Computed values

Q: What does DFT-r2SCAN give for Hg2CoF6 in Pnnm?
A: The highest spin magnetic moment among all atomic sites is 2.780 Bohr magnetons.

Task: estimate the DFT-PBE result for β-tin(IV) nitride in #176 (+2% (11-20) biaxial strain).
Answer: E$_{strained}$ − E$_{unstrained}$ 6.609 meV/atom and mean in-plane stress (negative in compression) 3.080 GPa

Task: estimate the DFT-PBE result for TiSi$_4$C$_5$ in #119.
Answer: direction-averaged hole mass m$_h$ (harmonic mean) 0.624 m₀, Voigt–Reuss–Hill shear modulus 108.7 GPa, E$_{Hill}$ 275.8 GPa, C$_{11}$ 433.2 GPa and C$_{12}$ 32.23 GPa

Task: estimate the DFT (LDA) result for a 2D sheet of TiSSe.
Answer: WF 5.7 eV

Q: What does DFT (LDA) give for In$_2$BAl$_3$N$_6$ in #8?
A: The direction-averaged hole mass m$_h$ (harmonic mean) is 0.682 m₀.

Task: estimate the optB88-vdW result for ZrHf$_3$O$_8$ in #38 (uniaxial [100] strain of -1.6%).
Answer: atomic volume 11 Å³ per atom

Task: estimate the DFT-r2SCAN result for IrCo in #166 (at the lattice parameters of CoFe).
Answer: density of states within about 0.2 eV of the Fermi energy 1.033 states/eV per atom, mean Fermi velocity ⟨v$_F$⟩ 4.880 10⁵ m/s, spin polarization ratio near the Fermi energy -6.07 % and highest spin magnetic moment among all atomic sites 1.441 Bohr magnetons

Q: What does PET-OMat-S (machine-learned potential) give for MnCoB2 in Pmn21?
A: The ΔH$_f$ is -0.4 eV/atom.

As measured, Al0.25Ga0.75N (alloy, amorphous) has an optical gap of 4.1 eV (film, from transmission cutoff near 300 nm, UV-visible transmission).
Task: estimate the AM05 result for AlGa$_3$N$_4$ in #6 (-2.25% (001) biaxial strain).
Answer: theoretical energy band gap 2.6 eV

Q: What does PBE+U give for Fe$_2$AsO$_5$ in #15?
A: The highest spin magnetic moment among all atomic sites is 4.280 Bohr magnetons.

Q: What does rev-vdW-DF2 give for TaB$_2$ (tantalum diboride) in #194?
A: The density of states within about 0.4 eV of the Fermi energy is 0.095 states/eV per atom.

Task: estimate the SevenNet-0 (machine-learned potential) result for SnAl$_2$SrO$_6$ in #155.
Answer: ΔH$_f$ -2.5 eV/atom

Task: estimate the GFN1-xTB (tight binding) result for Ge$_3$Si in #156 (-4.5% (0001) biaxial strain).
Answer: E$_{strained}$ − E$_{unstrained}$ 50.81 meV/atom and mean in-plane stress (negative in compression) -7.759 GPa

Measurements on TiGe2 (Fddd) find a = 8.618, b = 5.037, c = 8.796 Å (powder XRD, on the paper's own axes) and a density of 6.69 g/cm³ (TiSi2 type, X-ray).
Q: What does DFT-PBE give for C54 titanium digermanide?
A: The unit-cell parameter a is 5.071 Å, the unit cell dimension b is 8.660 Å, the unit-cell edge length c is 8.832 Å, the ρ$_{calc}$ is 6.614 g cm⁻³, the average distance from each atom to its closest neighbor is 2.642 Å and the d$_{min}$(Ti–any atom) is 2.642 Å.

Task: estimate the DFT-PBE result for alpha-quartz-type gallium orthoarsenate (-3% (11-20) biaxial strain) (remark: doubtful).
Answer: direction-averaged hole mass m$_h$ (harmonic mean) 4.787 m₀

Task: estimate the DFT-PBEsol result for ZnGaPS in R3m (-1.5% biaxial strain in the (0001) plane).
Answer: ε$_{zz}$ (z normal to the (0001) plane) 0.815 %